Simulation summary

cubic perovskite BaMoO3 (Pm-3m), K substituting for Ba, 25% K by WC → DOS within ~0.4 eV of EF 0.367 states/eV per atom
Sc4AuGa3 (P4/mmm), (110) surface, 4.7 Å film by r2SCAN+D3(BJ)-ATM → DOS within ~0.2 eV of EF 1.124 states/eV per atom
wurtzite-stannite Ag2ZnSiS4 by PBEsol → hole effective mass mh* harmonically averaged over directions 1.075 m_e
YAl(110) (#221), 10.1 Å film by MACE-MPA-0 (machine-learned potential) → E_surf 1.14 J m⁻²
ScV3B8 (#191), neutral Sc vacancy (Vac_{Sc}), 48-atom cell, from the pure elements by SCAN+rVV10 (remark: doubtful: it includes the strain energy of another functional's geometry) → E_f 4.46 eV
Ti2Pt2GaSb(110) (#122), 10.7 Å film by WC (remark: doubtful: it includes the strain energy of another functional's geometry) → E_surf 1.90 J m⁻²
PtCu (Pmc21), (110) surface, 4.5 Å film by MEAM (force field) → E_surf 1.43 J m⁻²
Mg2Ni4C (I41/amd) by PBEsol → DOS within ~0.4 eV of EF 0.526 states/eV per atom
LaGaAl2O6 (#2) by PBEsol → formation energy per atom -2.85 eV atom⁻¹
indium monoantimonide-IV (#63) by HSE12 → volume 28.0 Å^3/atom; vs experiment: InSb (F-43m): volume 33.98 Å³/atom (diffraction)
Ta3W3Mo (R3m), neutral Ta vacancy (next to 2 Ta and 6 W), 28-atom cell, from the pure elements by r²SCAN → E_f 4.03 eV
CoNiSi (#62) by HSE06 → volume 10.4 Å^3/atom
potassium lanthanum sulfide(11-20) (#166), 12.7 Å film by optB88-vdW → conduction band minimum below the vacuum level 2.28 eV
copper indium disulfide(100) (#62), 6.4 Å film by HSE06 → E_surf 0.20 J m⁻²
Sr2Ag2Ga (#15) by r²SCAN → DOS within ~0.2 eV of EF 0.581 states/eV per atom
MoP2 (Cmc21), Ti substituting for Mo, 1 in 12 by HSE06 (remark: doubtful: it includes the strain energy of another functional's geometry) → substitution energy E_sub -0.47 eV
IrCo5Ni4 (#156) by PBEsol (remark: doubtful) → DOS within ~0.4 eV of EF 1.197 states/eV per atom, degree of spin polarisation around EF -48.98 %
KNaPdSe2 (#36), Al-for-Pd substitution (Al_{Pd}), 1 in 6 by PET-OMat-S (machine-learned potential) → substitution energy E_sub -0.26 eV
HfTa2Nb2, film with its surfaces parallel to the (0001) planes, about 10 Å thick (on the ordered crystal's own axes), with V for the outermost Ta by PBEsol → DOS within ~0.2 eV of EF 1.315 states/eV per atom, degree of spin polarisation around EF -18.27 %, maximum site-projected spin moment 1.424 μB
Mg6TiO8 (#225) by r²SCAN → a 8.427 Å
Ta2W4Ga5B3 (#5) by PBEsol → volume 13.7 Å^3/atom
SrIrSi(001) (#198), 9.7 Å film by SOGGA → DOS within ~0.2 eV of EF 0.420 states/eV per atom
BiSbSe2Te (#11) by TM (remark: doubtful) → hole effective mass mh* harmonically averaged over directions 0.660 m_e
CsTl2NbTe4(001) (#121), 4.5 Å film by HSE06 → E_surf 0.08 J m⁻²
Nb5CrMn4(110) (#123), 6.4 Å film by HSE12 → magnetic moment per atom 0.77 μB per atom
Sr2Cu3InSn4 (#115), Zn-for-Cu substitution (Zn_{Cu}) (5-fold site), 1 in 12 by PET-OMAD-S (machine-learned potential) → substitution energy E_sub -0.01 eV
ZrFe3B2 (#191) by r²SCAN → DOS within ~0.4 eV of EF 0.565 states/eV per atom, degree of spin polarisation around EF -37.18 %, maximum site-projected spin moment 1.736 μB
Ti3GaN2 (#194), neutral interstitial B (B_{i}), 48-atom cell by HSE06 → DOS within ~0.4 eV of EF 0.332 states/eV per atom
Fe2Ru4MgGa (#123) by PBEsol → volume 13.1 Å^3/atom
SrAu3Zn2 (P6/mmm), Li substituting for Zn, 25% Li by r²SCAN (remark: doubtful) → DOS within ~0.4 eV of EF 0.346 states/eV per atom
TaNb2 (#139) by MS-PBEl → DOS within ~0.2 eV of EF 1.462 states/eV per atom, Fermi-surface average of vF 4.675 10⁵ m/s
RuPt6Pd (#123), Co-for-Pd substitution (Co_{Pd}), 1 in 4 by HISS → degree of spin polarisation around EF -19.55 %, maximum site-projected spin moment 3.029 μB